First-principles data

We ran r2SCAN+U on rhombohedral Sr3LaFe4O12 in R-3c and found that its volume per atom is 11.6 Å3/atom.
When hexagonal VSe (vanadium(II) selenide) in P63/mmc (without spin polarization) is calculated with r2SCAN+rVV10, the volume per atom is 15.4 Å3/atom. Experiment gives VSe (P63/mmc) a volume of 16.59 Å³/atom (diffraction).